crystal & symmetry & case & functional & remark & result & lab value \\
\hline
orthorhombic WNb₂ReS₈ & Pmm2 & -3% biaxial strain in the (001) plane, other dimensions held & optB88-vdW & - & density of states within about 0.4 eV of the Fermi level 0.272 states/eV per atom & - \\
BAs & F-43m & on the lattice of BP & r2SCAN & - & mean distance to the nearest neighbour 1.962 Å; mean distance from the As site to its 4 nearest neighbours 1.962 Å & - \\
NbP & I41md & +1.5% biaxial strain in the (001) plane & PET-OMat-S (machine-learned potential) & - & lowest optical phonon at the zone centre (negative if imaginary) 175.2 cm⁻¹ & - \\
orthorhombic ordered AlP₀.₅As₀.₅ & Ima2 & - & PET-OMAD-S (machine-learned potential) & - & formation energy -0.49 eV per atom & - \\
orthorhombic PbSi₃C₂Ge₂ & Amm2 & - & PBE & - & volume 17.8 Å³ per atom & - \\
monoclinic Rb₁₂IClBr₁₀ & C2/m & at 4.5 GPa & WC & - & calculated smallest direct gap 4.207 eV & - \\
tetragonal CrNiHgZn & P4mm & at 8 GPa & PBEsol & - & density of states within about 0.2 eV of the Fermi level 0.485 states/eV per atom; mean Fermi velocity 4.067 10⁵ m/s; spin polarisation near the Fermi level -22.03 %; largest spin moment on one atom 3.166 μB & - \\
hexagonal Cd₂Sn & P6₃/mmc & at 6 GPa & PBE & - & density of states within about 0.2 eV of the Fermi level 0.425 states/eV per atom & - \\
orthorhombic ordered Ga₀.₈Al₀.₂As & Imm2 & - & PBEsol & - & volume 23.0 Å³ per atom & - \\
pyrite-type PtP2 & Pa-3 & - & LDA & doubtful & mean electron effective mass 0.23 electron masses & - \\
P & - & 2D form & rev-vdW-DF2 & - & ionization potential 5.34 eV & - \\
cubic PtNiSi & F4̄3m & at 10 GPa & PBE & - & density of states within about 0.2 eV of the Fermi level 0.593 states/eV per atom; mean Fermi velocity 6.803 10⁵ m/s & - \\
Ti2Cl3Br3 & - & sheet & PBE & doubtful & lowest optical phonon at the zone centre (negative if imaginary) -99.39 cm⁻¹ & - \\
trigonal ordered Hf₀.₂Ti₀.₈Se₂ & P3̄m1 & +1.5% uniaxial strain along [1-100], other dimensions held & PBE+D3(BJ) & - & density of states within about 0.4 eV of the Fermi level 0.295 states/eV per atom; energy relative to the unstrained cell 1.565 meV/atom; uniaxial stress, positive in tension 1.724 GPa & - \\
Ta2WRu9 & P4/mmm & +1% biaxial strain in the (001) plane & SevenNet-0 (machine-learned potential) & - & energy relative to the unstrained cell 1.272 meV/atom; mean in-plane stress, positive in tension 1.356 GPa & - \\
tetragonal CoNiAl₂ & P4/mmm & -2.4% biaxial strain in the (110) plane & EAM (force field) & - & volume 14.2 Å³ per atom & - \\
orthorhombic In₂B₂SbP₃ & Fmm2 & - & PET-OMat-S (machine-learned potential) & - & lowest optical phonon at the zone centre (negative if imaginary) 50.04 cm⁻¹ & - \\
monoclinic ordered Ge₀.₂₅Si₀.₇₅O₂ & C2/m & - & PBE & - & mean electron effective mass 0.42 electron masses & - \\
Pb2SSe & R-3m & started as R-3m & r2SCAN & - & lattice constant a 4.297 Å; lattice constant c 21.04 Å; density 7.780 g/cm³; mean distance to the nearest neighbour 3.020 Å; shortest distance from Pb to another atom 3.001 Å & - \\
trigonal InGa₇Se₇S & P3m1 & +2.25% shear strain between [1-100] and [0001] & LDA & - & mean electron effective mass 0.11 electron masses & - \\
orthorhombic BaSrSnTiO₆ & Pmmm & +1% uniaxial strain along [001] & PBEsol & - & longest distance from Sr to its first shell of neighbours 2.874 Å; mean transverse strain -0.242 % & - \\
CaAgZn & C2/m & -0.75% biaxial strain in the (001) plane & PET-OMAD-S (machine-learned potential) & - & energy relative to the unstrained cell 0.635 meV/atom; mean in-plane stress, positive in tension -0.646 GPa & - \\
AlB2-type MoB₂ & - & - & PET-OMat-S (machine-learned potential) & - & volume 8.8 Å³ per atom & volume = 8.27 Å³/atom (diffraction) \\
rhombohedral ordered Sn₀.₂Si₀.₈C & R3m & - & GFN1-xTB (tight binding) & - & volume 11.6 Å³ per atom & - \\
pyrite FeS₂ & Pa3̄ & - & HSE06 & - & calculated band gap 1.90 eV & - \\
β-brass (CuZn) & - & - & LDA & - & density of states within about 0.2 eV of the Fermi level 0.244 states/eV per atom; mean Fermi velocity 13.58 10⁵ m/s & - \\
trigonal ZnMn₃S₄ & P3̄m1 & at 1.5 GPa & PBE & doubtful & density of states within about 0.2 eV of the Fermi level 0.081 states/eV per atom; spin polarisation near the Fermi level 14.97 % & - \\
tetragonal PbCd₂F₆ & I4/mmm & - & PBE & - & formation energy -2.21 eV per atom & - \\
B5N3As2 & Imm2 & - & GFN1-xTB (tight binding) & - & volume 8.6 Å³ per atom & - \\
rhombohedral ordered Cs₀.₅K₀.₅Br & R3̄m & at 2 GPa & PBEsol & - & calculated band gap 4.50 eV & - \\
cubic ordered Rb₀.₅K₀.₅Au & Fm3̄m & at 2 GPa & optB88-vdW & without LO-TO splitting & highest zone-center phonon frequency 152 cm⁻¹ & - \\
monoclinic Al₂Ga₆Te₃Se₃S₂ & Pm & at 1.5 GPa & r2SCAN+D3(BJ) & - & longest distance from Se to its first shell of neighbours 2.514 Å; change in volume -4.644 % & - \\